First-principles data

Compound	Space group	Case	experiment	Theory	Remark	Theoretical minimum direct band gap [eV]
HZO	Pc, no. 7	uniaxially strained by +0.5% along [100]	-	PBE0@PBE	-	6.479
lithium silver telluride (Li5AgTe3)	P-62m, no. 189	-	-	HSE06@PBE	-	1.321
gamma-copper(I) chloride	-	-	band gap 3.4 eV (0 K)	GFN1-xTB (tight binding)	-	1.755
Al4 S1 Se3	P3m1, no. 156	-	-	PBE+D3(BJ)	-	2.219
F1 H3 Na4	Pm-3m, no. 221	uniaxially strained by -1% along [110]	-	HSE06@PBE	-	5.897
Ge3 N8 Si3	C2, no. 5	uniaxially strained by -1% along [100]	-	PBEsol+D3(BJ)	-	2.946
MgSnGe2O7	C2	on the lattice of CdSnGe2O7	-	HSE06@PBE	-	4.048
Cs3CuO	P63/mmc	+1% uniaxial strain along [1-100]	-	hybrid DFT (HSE06)	-	2.448
LiSbS2	C2/c	-	-	DFT (PBEsol)	doubtful: the gap is so narrow that the bands may be crossed or inverted	0.279
1T-hafnium disulfide	-	-	-	HSE06@PBE	-	2.783
hafnium platinum selenide (HfPtSe4)	P2/m, no. 10	+1% (100) biaxial strain	-	mBJ	-	1.054
yttrium gallium nitride (YGaN2)	P-4m2, no. 115	uniaxially strained by +1.5% along [001]	-	DFT (r2SCAN)	-	2.051
rubidium hexachlorostannate	Fm-3m, no. 225	keeping the Rb2SnBr6 lattice	-	DFT (LDA)	-	2.573
alpha-gallium oxide	-	+2% uniaxial deformation along [0001], cell otherwise fixed	unstrained Ga2O3 (α (corundum), R-3c): smallest direct gap 5.3 eV	DFT (PBEsol)	-	2.771
GeBiSbTe4	-	sheet	-	hybrid DFT (HSE06)	-	0.818
Ba1 Cl1 F1	F-43m, no. 216	P = 4 GPa	-	HSE06@PBE	-	8.264
CuAu-ordered GaAlN2	P-4m2, no. 115	-1.5% (110) biaxial strain	-	GW (G0W0@PBE)	-	4.129
yttrium tantalate	P-4m2, no. 115	-	YTaO4 (C2/c): band gap 5.0 eV (transmittance)	WC	-	2.853
karrooite (magnesium dititanate)	Cmcm, no. 63	+2% (001) biaxial strain	unstrained MgTi2O5 (Cmcm): band gap 3.6 eV (298 K)	DFT (LDA)	-	2.583
Cd1 O6 Si2 Zn1	Cm, no. 8	-	-	DFT (PBEsol)	-	1.391
cadmium oxide	F-43m, no. 216	-	CdO (Fm-3m): smallest direct gap 2.2 eV	hybrid DFT (HSE06)	-	0.997
CdZnSSe	R3m	-	Cd0.5Zn0.5S0.5Se0.5 (wurtzite, P63mc): band gap 2.43 eV (film, 300 K, optical transmission)	revPBE	-	1.153
Cd1 Mg1 S1 Se1	Cm, no. 8	-	-	HSE06@PBE	-	2.528
H2 Hf1 O6 Te1	R-3, no. 148	-	-	DFT (PBEsol)	-	3.029
gallium nitride	P63/mmc, no. 194	-	GaN (P63mc): band gap 3.4 eV (bulk)	DFT (PBE)	-	1.984
wurtzite silicon carbide	-	starting prototype: wurtzite	SiC (3C, F-43m): smallest direct gap 5.8 eV (X5v-X1c critical point transition, assigned with band calculation, reflectivity)	DFT (r2SCAN)	-	4.448
tin bismuth niobium oxide (Sn2BiNbO6)	Pmm2, no. 25	-	-	HSE06@PBE	-	2.657
tin silicide (SnSi7)	P-43m, no. 215	-	-	PBE0@PBE	-	1.275
Bi4 Br1 N1 O4	C2/m, no. 12	-4.5% uniaxial deformation along [010], cell otherwise fixed	-	DFT (PBEsol)	-	0.633
lithium iodide	Fm-3m, no. 225	-1% (001) biaxial strain	unstrained LiI (Fm-3m): band gap 5.9 eV	GW (G0W0@PBE)	-	6.164
lead mercury sulfide (PbHgS2)	P3m1, no. 156	-	-	HSE06@PBE	-	1.681
Nb2O5	I4/mmm	-	Nb2O5 (orthorhombic T-phase, Pbam): band gap 3.42 eV (powder, UV-vis spectroscopy)	DFT (PBEsol)	-	0.989